DFT results

Cu2NiSiO5 [No. 12]; r2SCAN+U; holes' least distance to the next band, among the states near their edge 0.45 eV; hole mass in the lightest direction 1.32 mₑ; hole mass in the heaviest direction 8.69 mₑ; holes' distance to the next band at their edge 0.60 eV; distance from the electrons' edge to the other spin's 0.05 eV; distance from the holes' edge to the other spin's 0.26 eV
GaTeI [No. 14]; r2SCAN+D4; holes' least distance to the next band, among the states near their edge 0.00 eV; hole mass in the lightest direction 1.25 mₑ; hole mass in the heaviest direction 2.04 mₑ; holes' distance to the next band at their edge 0.03 eV; mean electron mass within the layers 0.69 mₑ
HgIBr [P42mc]; r2SCAN+D4; holes' least distance to the next band, among the states near their edge 0.00 eV; hole mass in the lightest direction 1.08 mₑ; hole mass in the heaviest direction 2.21 mₑ; holes' distance to the next band at their edge 0.00 eV; mean hole mass within the layers 1.08 mₑ; distance from the electrons' edge to the other spin's 0.00 eV
GeI2 [No. 194]; r2SCAN+D4; holes' least distance to the next band, among the states near their edge 0.00 eV; hole mass in the lightest direction 0.88 mₑ; hole mass in the heaviest direction 1.90 mₑ; holes' distance to the next band at their edge 0.36 eV; mean electron mass within the layers 0.57 mₑ
HgCdSbBr [Pmma]; r2SCAN+D4; holes' least distance to the next band, among the states near their edge 0.15 eV; hole mass in the lightest direction 0.16 mₑ; hole mass in the heaviest direction 2.23 mₑ; holes' distance to the next band at their edge 0.33 eV; mean mass of the heavier carrier 0.42 mₑ
NbTe4I [No. 2]; r2SCAN+D4; holes' least distance to the next band, among the states near their edge 0.10 eV; hole mass in the lightest direction 0.63 mₑ; hole mass in the heaviest direction 1.84 mₑ; holes' distance to the next band at their edge 0.39 eV; ratio of the heaviest to the lightest electron mass within the layers 7.7; electron mass in the lightest direction within the layers 0.39 mₑ
HgMnCl4 [No. 166]; r2SCAN+U+rVV10; holes' least distance to the next band, among the states near their edge 0.00 eV; hole mass in the lightest direction 2.10 mₑ; holes' distance to the next band at their edge 0.00 eV
1T-ZrS2 [P-3m1]; r2SCAN+D4; holes' least distance to the next band, among the states near their edge 0.07 eV; hole mass in the lightest direction 0.38 mₑ; hole mass in the heaviest direction 2.47 mₑ; holes' distance to the next band at their edge 0.46 eV; mean hole mass within the layers 2.47 mₑ
2H-LiNbS2; r2SCAN+D4; holes' least distance to the next band, among the states near their edge 0.66 eV; hole mass in the lightest direction 0.55 mₑ; hole mass in the heaviest direction 0.63 mₑ; holes' distance to the next band at their edge 0.99 eV
Zn3Te2I2 [P-4m2]; r2SCAN+D4; holes' least distance to the next band, among the states near their edge 0.00 eV; hole mass in the lightest direction 0.63 mₑ; hole mass in the heaviest direction 2.19 mₑ; holes' distance to the next band at their edge 0.00 eV; mean hole mass within the layers 0.63 mₑ; distance from the electrons' edge to the other spin's 0.00 eV
Li6BAs3 [R-3c]; r2SCAN+D4; holes' least distance to the next band, among the states near their edge 0.00 eV; hole mass in the lightest direction 0.69 mₑ; hole mass in the heaviest direction 6.42 mₑ; holes' distance to the next band at their edge 0.00 eV; distance from the electrons' edge to the other spin's 0.00 eV; mean mass of the heavier carrier 0.98 mₑ
LiCu5I6 [No. 156]; r2SCAN+D4; holes' least distance to the next band, among the states near their edge 0.00 eV; hole mass in the lightest direction 2.07 mₑ; holes' distance to the next band at their edge 0.00 eV; mean hole mass within the layers 2.07 mₑ
Ac2CoFeO6 [No. 225]; r2SCAN+U; holes' least distance to the next band, among the states near their edge 0.00 eV; hole mass in the lightest direction 3.56 mₑ; hole mass in the heaviest direction 3.56 mₑ; holes' distance to the next band at their edge 0.00 eV
TaTe4I [No. 2]; r2SCAN+D4; holes' least distance to the next band, among the states near their edge 0.22 eV; hole mass in the lightest direction 0.37 mₑ; hole mass in the heaviest direction 1.54 mₑ; holes' distance to the next band at their edge 0.32 eV; mean electron mass within the layers 0.76 mₑ
Ge2Te3I4 [C2/m]; r2SCAN+D4; holes' least distance to the next band, among the states near their edge 0.08 eV; hole mass in the lightest direction 0.58 mₑ; hole mass in the heaviest direction 2.75 mₑ; holes' distance to the next band at their edge 0.43 eV
Li5CuI6 [No. 157]; r2SCAN+D4; holes' least distance to the next band, among the states near their edge 0.00 eV; hole mass in the lightest direction 9.79 mₑ; hole mass in the heaviest direction 14.81 mₑ; holes' distance to the next band at their edge 0.01 eV; mean hole mass within the layers 9.79 mₑ
beta-BiI [C2/m]; r2SCAN+D4; holes' least distance to the next band, among the states near their edge 0.29 eV; hole mass in the lightest direction 0.54 mₑ; hole mass in the heaviest direction 13.8 mₑ; holes' distance to the next band at their edge 0.51 eV; greatest mass of either carrier in any direction 13.8 mₑ
Hg2SbBr [No. 51]; r2SCAN+D4; holes' least distance to the next band, among the states near their edge 0.00 eV; hole mass in the lightest direction 0.23 mₑ; hole mass in the heaviest direction 2.13 mₑ; holes' distance to the next band at their edge 0.24 eV; mean mass of the heavier carrier 0.46 mₑ
BiIBrCl [No. 62]; r2SCAN+D4; holes' least distance to the next band, among the states near their edge 0.00 eV; hole mass in the lightest direction 1.15 mₑ; hole mass in the heaviest direction 2.88 mₑ; holes' distance to the next band at their edge 0.00 eV; limited density-of-states mass of the electrons 1.70 mₑ
Cs2HgMnCl6 [Fm-3m]; r2SCAN+U+rVV10; holes' least distance to the next band, among the states near their edge 0.64 eV; hole mass in the lightest direction 0.59 mₑ; hole mass in the heaviest direction 0.59 mₑ; holes' distance to the next band at their edge 0.76 eV
3R-MoSe2 [No. 160]; r2SCAN+D4; holes' least distance to the next band, among the states near their edge 1.67 eV; hole mass in the lightest direction 0.80 mₑ; hole mass in the heaviest direction 1.21 mₑ; holes' distance to the next band at their edge 1.79 eV; mean electron mass within the layers 0.57 mₑ [experimental value: MoSe2 (P63/mmc): hole mass = 0.6 m_e (monolayer, 80 K, micro-ARPES)]
Ac2CCl2 [No. 166]; r2SCAN+D4; holes' least distance to the next band, among the states near their edge 0.18 eV; hole mass in the lightest direction 1.41 mₑ; holes' distance to the next band at their edge 0.26 eV; mean electron mass within the layers 0.48 mₑ
GaGe2Te [No. 160]; r2SCAN+D4; holes' least distance to the next band, among the states near their edge 0.20 eV; hole mass in the lightest direction 0.10 mₑ; hole mass in the heaviest direction 0.89 mₑ; holes' distance to the next band at their edge 0.30 eV; mean mass of the heavier carrier 0.25 mₑ; contrast between the electrons' and the holes' directions 85.8
CuHgSeBr [No. 51]; r2SCAN+D4; holes' least distance to the next band, among the states near their edge 0.00 eV; hole mass in the lightest direction 0.93 mₑ; hole mass in the heaviest direction 28.44 mₑ; holes' distance to the next band at their edge 0.15 eV; mean electron mass within the layers 0.34 mₑ